{"formula": "braunite (Mn7SiO12)", "xc": "PBE+U", "heat of formation [eV/atom]": -2.17, "experiment": "formation enthalpy = -4260 kJ/mol (braunite, 298.15 K)"}
{"formula": "akimotoite (MgSiO3)", "sg": "R-3", "xc": "B3LYP", "heat of formation [eV/atom]": -2.91, "experiment": "formation enthalpy = -3.0875 eV/atom (ilmenite, 298 K)"}
{"formula": "YbFe2O4", "sg": "R-3m", "xc": "RPBE", "heat of formation [eV/atom]": -1.72}
{"formula": "alpha-copper indium selenide", "xc": "BEEF-vdW", "heat of formation [eV/atom]": -0.43, "experiment": "formation enthalpy = -200 kJ/mol"}
{"formula": "GdFeO3 (gadolinium ferrite)", "sg": "Pnma", "xc": "PBE+U", "heat of formation [eV/atom]": -2.74, "experiment": "formation enthalpy = -1360 kJ/mol (298.15 K, solid-state electrochemical cells and DSC)"}
{"formula": "NbFeSb", "sg": "F-43m", "xc": "r²SCAN0", "heat of formation [eV/atom]": 0.02}
{"formula": "yellow-phase caesium tin iodide", "sg": "Pnma", "xc": "GGA-PBE", "heat of formation [eV/atom]": -0.97}
{"formula": "rock-salt CaSe", "sg": "Fm-3m", "xc": "vdW-DF-cx", "heat of formation [eV/atom]": -2.10, "experiment": "formation enthalpy = -368.2 kJ/mol, or -1.908 eV/atom (B1, 298.15 K)"}
{"formula": "B1 lithium bromide", "xc": "RPBE", "heat of formation [eV/atom]": -1.49, "experiment": "formation enthalpy = -83.9 kcal/mol (NaCl type, 298 K)"}
{"formula": "Heusler Pd2HfAl", "xc": "PBE0", "heat of formation [eV/atom]": -0.95}
{"formula": "NbI5", "sg": "P-1", "xc": "vdW-DF2", "heat of formation [eV/atom]": -0.49, "experiment": "NbI5 (phase not stated): formation enthalpy = -268.6 kJ/mol (298 K)"}
{"formula": "monoclinic thorium dicarbide", "xc": "GGA-PBE", "heat of formation [eV/atom]": -0.26, "experiment": "formation enthalpy = -117.2 kJ/mol (monoclinic, 298 K)"}
{"formula": "Ruddlesden-Popper Ba2ZrS4", "xc": "optB86b-vdW", "heat of formation [eV/atom]": -2.06}
{"formula": "chalcopyrite silver thioaluminate", "xc": "revTPSS", "heat of formation [eV/atom]": -0.70}
{"formula": "cubic titanium(IV) bromide", "xc": "r²SCAN0", "heat of formation [eV/atom]": -1.45, "experiment": "formation enthalpy = -619.7 kJ/mol (298 K)"}
{"formula": "Sr4V2O4(Se2O5)(SeO3)4", "sg": "Fdd2", "xc": "HSE", "heat of formation [eV/atom]": -1.81}